DFT results

Task: estimate the GGA-PBE result for cubic SnSi7 [No. 215] (under biaxial strain of +0.5% in the (001) plane) (remark: without LO-TO splitting).
Answer: highest zone-center phonon frequency 468 cm⁻¹

Q: What does GGA-PBE give for trigonal HgSiNP [No. 156] (+1.5% axial strain in the [11-20] direction) (remark: without LO-TO splitting)?
A: The highest zone-center phonon frequency is 911 cm⁻¹.

Q: What does SevenNet-0 (machine-learned potential) give for Pb2HfNbO6 [Pmm2] (remark: without LO-TO splitting)?
A: The highest zone-center phonon frequency is 567 cm⁻¹.

Q: What does PET-OMat-S+D3(BJ) (machine-learned potential) give for tetragonal bismuth oxyselenide (Bi2O2Se) [No. 139] (-2.4% axial strain in the [001] direction) (remark: without LO-TO splitting)?
A: The highest zone-center phonon frequency is 434 cm⁻¹.

Task: estimate the PET-OMat-S (machine-learned potential) result for orthorhombic Ni2AgIn3 [No. 65] (remark: without LO-TO splitting).
Answer: highest zone-center phonon frequency 214 cm⁻¹

Q: What does MACE-MPA-0 (machine-learned potential) give for monoclinic TaNbV2O10 [No. 6] (remark: without LO-TO splitting)?
A: The highest zone-center phonon frequency is 914 cm⁻¹.

Q: What does PET-OMAD-S (machine-learned potential) give for hexagonal NaNbS2 [No. 194] (under biaxial strain of -1.5% in the (10-10) plane) (remark: without LO-TO splitting)?
A: The highest zone-center phonon frequency is 405 cm⁻¹.

In experiments on InAs (P63mc), the highest zone-centre phonon is 217.2 cm⁻¹ (nanostructure, 78 K, Raman scattering).
Q: What does r²SCAN give for wurtzite InAs [P63mc] (remark: without LO-TO splitting)?
A: The highest zone-center phonon frequency is 212 cm⁻¹.

Q: What does MACE-MPA-0 (machine-learned potential) give for tetragonal YAg2 [No. 139] (shear strain of +1.5% between the [110] and [001] directions) (remark: without LO-TO splitting)?
A: The highest zone-center phonon frequency is 149 cm⁻¹.

Q: What does r²SCAN+rVV10 give for trigonal Mo4SSe4Te3 [No. 156] (under biaxial strain of +3% in the (0001) plane) (remark: without LO-TO splitting)?
A: The highest zone-center phonon frequency is 388 cm⁻¹.

Task: estimate the PET-OMat-S (machine-learned potential) result for trigonal Ga8NAs4Sb3 [No. 156] (remark: without LO-TO splitting).
Answer: highest zone-center phonon frequency 549 cm⁻¹

Q: What does GGA-PBEsol give for tetragonal BST 50/50 (BaSrTi2O6) [No. 107] (+3% axial strain in the [100] direction) (remark: without LO-TO splitting)?
A: The highest zone-center phonon frequency is 774 cm⁻¹.

Q: What does GGA-PBEsol give for cubic MgCdSc4O8 [No. 216] (in the unit cell of MgCdIn4O8) (remark: without LO-TO splitting)?
A: The highest zone-center phonon frequency is 579 cm⁻¹.

Task: estimate the WC result for InAlSbAs [Pmm2] (remark: without LO-TO splitting).
Answer: highest zone-center phonon frequency 325 cm⁻¹

Q: What does GGA-PBE give for rhombohedral CdZnS2 [No. 160] (remark: without LO-TO splitting)?
A: The highest zone-center phonon frequency is 308 cm⁻¹.

Q: What does GGA-PBEsol give for rhombohedral SbGaAs2 [No. 160] (remark: without LO-TO splitting)?
A: The highest zone-center phonon frequency is 268 cm⁻¹.

Task: estimate the PET-OMat-S+D3(BJ) (machine-learned potential) result for ZnHgI4 [P-4m2] (-1.2% biaxial strain in the (001) plane) (remark: without LO-TO splitting).
Answer: highest zone-center phonon frequency 201 cm⁻¹

Q: What does GGA-PBE give for rock-salt lanthanum monosulphide [No. 225] (remark: without LO-TO splitting)?
A: The highest zone-center phonon frequency is 253 cm⁻¹.

As measured, unstrained InGaP2 (alloy, F-43m) has a highest zone-centre phonon of 372 cm⁻¹ (infrared transmission).
Q: What does MACE-MPA-0+D3(BJ) (machine-learned potential) give for trigonal InGaP2 [No. 156] (under biaxial strain of -4.5% in the (0001) plane) (remark: without LO-TO splitting)?
A: The highest zone-center phonon frequency is 385 cm⁻¹.

When BeTe (F-43m) is measured, the highest zone-centre phonon is 461 cm⁻¹ (film, Raman scattering).
Q: What does LDA give for wurtzite beryllium telluride (remark: without LO-TO splitting)?
A: The highest zone-center phonon frequency is 518 cm⁻¹.

Task: estimate the r²SCAN result for Th3Ge2 [P4/mbm] (-2.25% biaxial strain in the (001) plane) (remark: without LO-TO splitting).
Answer: highest zone-center phonon frequency 197 cm⁻¹

Task: estimate the SevenNet-0 (machine-learned potential) result for tetragonal Pb2ZrSnO6 [No. 123] (in the unit cell of Ba2ZrSnO6) (remark: without LO-TO splitting).
Answer: highest zone-center phonon frequency 677 cm⁻¹

Q: What does MACE-MPA-0 (machine-learned potential) give for rhombohedral GaAlS3 [No. 148] (remark: without LO-TO splitting)?
A: The highest zone-center phonon frequency is 353 cm⁻¹.

Q: What does PET-OMAD-S+D3(BJ) (machine-learned potential) give for CuAu-ordered InGaSb2 (remark: without LO-TO splitting)?
A: The highest zone-center phonon frequency is 211 cm⁻¹.